DFT results

Crystal & Space group & System & Functional & Remark & Volume per atom [Å³/atom] & experiment \\
\hline
B2 AgMg & Pm$\bar{3}$m, no. 221 & - & PW91 & - & 18.5 & volume = 17.64 Å³/atom (diffraction) \\
ordered MgS$_{0.75}$Te$_{0.25}$ & P3m1, no. 156 & - & MACE-MPA-0 (machine-learned potential) & - & 25.8 & - \\
t-zirconium oxide & - & - & RPBE & - & 11.9 & volume = 11.13 Å³/atom (diffraction) \\
ordered PbSe$_{0.5}$Te$_{0.5}$ & P4/mmm, no. 123 & P2/m ordering, 67% unlike pairs & GFN1-xTB (tight binding) & - & 28.3 & - \\
P-copper tungsten sulfide & - & - & PET-OMAD-S+D3(BJ) (machine-learned potential) & - & 19.5 & - \\
ordered SnS$_{0.5}$Se$_{0.5}$ & R$\bar{3}$m, no. 166 & - & PBE & - & 26.4 & - \\
ordered Ge$_{0.25}$Si$_{0.75}$O$_{2}$ & Immm, no. 71 & - & rigid-ion Morse (force field) & - & 8.6 & - \\
2H-elemental silver & - & initially HCP & SCC-DFTB (tight binding) & - & 19.3 & volume = 17.81 Å³/atom (diffraction) \\
cubic tungstic oxide & - & -1% equibiaxial strain in (001) & rSCAN & - & 13.5 & unstrained WO3 (P21/c): volume = 13.24 Å³/atom (diffraction) \\
Ga$_{6}$In$_{2}$Se$_{5}$Te$_{3}$ & P3m1, no. 156 & P = 0.5 GPa & SevenNet-l3i5+D3(BJ) (machine-learned potential) & - & 27.6 & - \\
Na$_{2}$NbO$_{6}$Ta & R$\bar{3}$, no. 148 & ε_[0001] = -1%, uniaxial & PBE & - & 12.1 & - \\
Nb$_{2}$O$_{5}$ (niobia) & I4/mmm, no. 139 & P = 7.5 GPa & PBEsol & - & 17.8 & Nb2O5 (C2/c) at ambient pressure: volume = 11.91 Å³/atom (diffraction) \\
As$_{2}$Ga$_{3}$P & Imm2, no. 44 & - & r2SCAN+rVV10 & - & 21.7 & - \\
monoclinic silver aluminum molybdenum oxide AgAlMo2O8 & P2 & -4.5% equibiaxial strain in (001) & PBE & - & 10.9 & - \\
orthorhombic molybdenum rhenium sulfide Mo3ReS8 & Pmm2 & +1.6% equibiaxial strain in (010) & GFN1-xTB (tight binding) & doubtful: it relaxed to a cell whose proportions differ from the given one's by over 8% & 18.2 & - \\
ordered SnS$_{1.25}$Se$_{0.75}$ & R3m, no. 160 & ε_[1$\bar{1}$00] = -0.75%, uniaxial & PET-OMAD-S (machine-learned potential) & - & 24.0 & - \\